Calculated properties

[BEEF-vdW] lacunar spinel GaV4S8 [F-43m, cubic]: local spin moment on V = 1.12 μ_B [measured: GaV4S8 (rhombohedral lacunar spinel, R3m): ordered moment = 0.22 μB (for V, 1.5 K, powder neutron diffraction)]